Computed values

1. Heusler Co2SnTi (Fm-3m): DFT-PBEsol cell volume per atom 13.5 Å^3/atom [experiment: volume 13.96 Å³/atom (diffraction)]
2. Fe2MnPd (P3m1), -1% (0001) biaxial strain: DFT-PBEsol (remark: not the ground state; doubtful) electronic DOS in a window of about ±0.2 eV centered on the Fermi energy 1.217 states/eV per atom, average band velocity magnitude at E_F 2.768 10⁵ m/s, near-E_F spin polarization -7.15 %, largest atomic spin magnetic moment 2.143 μ_B, energy relative to the unstrained structure 3.806 meV/atom, average in-plane stress (tensile positive) -5.214 GPa
3. Al4Br7 (R-3m): PET-MAD-S 1.6 (machine-learned potential) lowest zone-center optical phonon frequency (negative if imaginary) -47.66 cm-1
4. Ba2SnTiO6 (P4mm), started as Pm: hybrid DFT (HSE06) computed minimum vertical band gap 4.628 eV
5. PbTi2SnO6 (P4/mmm): PW91 computed minimum vertical band gap 1.065 eV
6. K2MnNiF6 (R3m): PBE+U computed band gap on the k-point mesh, which may exceed the true gap (0 if below 0.1 eV) 3.95 eV
7. BaO2STi (Pmm2), -1.6% (010) biaxial strain: DFT (r2SCAN) computed minimum vertical band gap 1.846 eV
8. BiCl4Na, isolated sheet: DFT-PBE VBM depth below vacuum 7.52 eV
9. CuLi2Sb (F-43m), +2% (001) biaxial strain: revPBE (remark: without LO-TO splitting) ω_max(Γ) 338 cm-1
10. In4SSeTe2 (P3m1), -1% (0001) biaxial strain: hybrid DFT (HSE06) computed band gap 0.72 eV
11. Hf3O8Zr (Pmm2): DFT-PBE computed band gap 4.54 eV
12. AlO3Y (I4/mcm): SevenNet-l3i5 (machine-learned potential) (remark: without LO-TO splitting) ω_max(Γ) 744 cm-1
13. AsNbP (Cm), at p = 12 GPa: DFT-PBEsol lattice constant a 8.953 Å, lattice parameter b 3.212 Å, unit cell dimension c 13.08 Å, ρ 7.078 g/cm³, average nearest-neighbor distance 2.458 Å, shortest bond length from Nb to its first coordination sphere 2.500 Å
14. Al3As2Sb (P3m1): hybrid DFT (HSE06) computed minimum vertical band gap 1.523 eV
15. KBiHf2O6 (Amm2): HSE06@PBE computed band gap 5.20 eV
16. AlGa2O6Sc (R3), -2.25% biaxial strain parallel to (0001), zero out-of-plane strain: DFT-PBEsol electron band mass 0.40 m_e
17. InO6Pb2Sb (P4/mmm): DFT-PBEsol (remark: doubtful) hole conductivity effective mass (directional harmonic mean) 0.704 m_e
18. cubic GeSe: rev-vdW-DF2 Hill shear modulus 43.42 GPa, Young's modulus E in the Hill approximation 104.1 GPa, C11 158.8 GPa, C12 6.98 GPa, C44 29.33 GPa, Poisson's ratio (Voigt–Reuss–Hill average) 0.199
19. MoSSe (P-3m1), -1.5% biaxial strain in the (0001) plane: PBE+D3(BJ) lattice constant a 3.164 Å, unit cell dimension c 12.48 Å, ρ 6.353 g/cm³, average nearest-neighbor distance 2.434 Å, shortest bond length from Mo to its first coordination sphere 2.394 Å, longest Mo bond length in the first coordination shell 2.515 Å
20. antifluorite Mg2Pb: PBE+SOC cell volume per atom 27.8 Å^3/atom [experiment: volume 26.62 Å³/atom (diffraction)]
21. Al2GaIn3N6 (P3m1), -1.2% (11-20) biaxial strain: DFT-PBEsol electron band mass 0.12 m_e
22. GeMnO3 (R3c), -2.4% (0001) biaxial strain: MACE-MPA-0 (machine-learned potential) energy relative to the unstrained structure 15.08 meV/atom, average in-plane stress (tensile positive) -9.566 GPa
23. MnO6Sr2Ti (Fm-3m), +2.4% (001) biaxial strain: DFT-PBE net magnetic moment μ 0.30 μB per atom
24. O4TaV (Cmmm): MS2 net magnetic moment μ 0.33 μB per atom
25. In4SSe3 (Cm): HSE06@PBE computed band gap 1.00 eV
26. MoO9W2 (Cmmm): PET-MAD-S 1.6 (machine-learned potential) cell volume per atom 14.9 Å^3/atom
27. C5MoNb2Ta2 (Imm2): DFT-PBE lattice constant a 3.152 Å, lattice parameter b 4.457 Å, unit cell dimension c 15.78 Å, ρ 10.54 g/cm³, average nearest-neighbor distance 2.220 Å
28. Co2O4Si (Fd-3m), +2% [001] uniaxial strain, lateral dimensions fixed: MACE-MPA-0 (machine-learned potential) energy relative to the unstrained structure 3.276 meV/atom, uniaxial normal stress (compression negative) 5.093 GPa
29. Al2As5Ga3 (R3m): DFT (r2SCAN) electron band mass 0.08 m_e
30. CsPb4As3 (P4/mmm): DFT (LDA) ρ 7.809 g/cm³, average nearest-neighbor distance 3.081 Å, lattice constant a 5.006 Å, unit cell dimension c 10.07 Å, ⟨d⟩ from the Pb site to its 8 NNs 3.261 Å
31. AlCo (P-6m2), lattice fixed to that of TiCo: LDA (VWN) net magnetic moment μ 0.31 μB per atom
32. Ga3Li (Pm-3m): DFT (LDA) cell volume per atom 15.5 Å^3/atom